Computed values

YAgTe2 (space group P-3m1) | PET-OMAD-S+D3(BJ) (machine-learned potential) | lowest optical phonon at the zone centre (negative if imaginary): 76.13 cm⁻¹
ZnHg2Te3 (space group I-4m2, tetragonal) | Stillinger-Weber (force field) (remark: without LO-TO splitting) | highest zone-center phonon frequency: 258 cm-1
NaAlAsH (space group P6_3mc, hexagonal) | PBE0 | elastic constant C33: 43.99 GPa | elastic constant C44: 19.58 GPa | Poisson's ratio (Hill average): 0.222 | longitudinal speed of sound in a polycrystal: 5.121 km/s | transverse speed of sound in a polycrystal: 3.061 km/s | elastic Debye temperature: 379.8 K
Ir2Si (space group Fm-3m, cubic) | TM | density of states within about 0.2 eV of the Fermi level: 0.814 states/eV per atom | mean Fermi velocity: 6.548 10⁵ m/s
ZnHg3W2O8 (space group P1, triclinic) | DFT (r2SCAN) | density: 8.664 g/cm³ | mean distance to the nearest neighbour: 1.926 Å | lattice constant a: 4.927 Å | lattice constant b: 6.909 Å | lattice constant c: 7.495 Å | mean distance from Zn to its 4 nearest neighbours: 2.107 Å
SrAgCuSi2 (space group I-4m2, tetragonal) | DFT-PBEsol | volume: 18.2 Å³/atom
Cd3BeS3Te (space group P3m1, trigonal) | SCAN+rVV10 (remark: doubtful: the gap is so narrow that the bands may be crossed or inverted) | calculated band gap: 0.11 eV
In2GaAl2P5 (space group I-4m2, tetragonal) | GFN1-xTB (tight binding) | shear modulus (Hill average): 31.21 GPa | Young's modulus (Hill average): 81.64 GPa | elastic constant C11: 120.5 GPa | elastic constant C12: 36.80 GPa | elastic constant C13: 57.01 GPa | elastic constant C33: 95.40 GPa
Sn3PtS6Se2 (space group P3m1) | rVV10 (remark: without LO-TO splitting) | highest zone-center phonon frequency: 326 cm-1
Ge2S3Te (space group Pm, monoclinic) | HSEsol | calculated band gap: 0.00 eV
Li2CaI4 (space group C2/m, monoclinic) | PET-OMat-S (machine-learned potential) | bulk modulus: 11 GPa
Zr2N2O (space group I4/mmm, tetragonal), +0.8% equibiaxial strain in (001) | r2SCAN0 | calculated band gap: 3.68 eV
cadmium germanium phosphide chalcopyrite, -0.5% [001] uniaxial strain | DFT (LDA) | calculated band gap: 0.61 eV; vs experiment: unstrained CdGeP2 (I-42d): band gap = 1.72 eV
TiCu3S4 (space group P-43m, cubic) | DFT (r2SCAN) (remark: doubtful) | electron-phonon coupling constant λ: 0.633 | electrons' mean free path at 300 K: 1.735 nm
AlCl3 (aluminum chloride) (space group R-3, rhombohedral), external pressure of 6 GPa | r2SCAN+D3(BJ) (remark: without LO-TO splitting) | highest zone-center phonon frequency: 471 cm-1
In3Pt2 (space group C2/m) | DFT (r2SCAN) | density of states within about 0.4 eV of the Fermi level: 0.218 states/eV per atom | highest zone-centre vibration of the computed cell: 186.9 cm⁻¹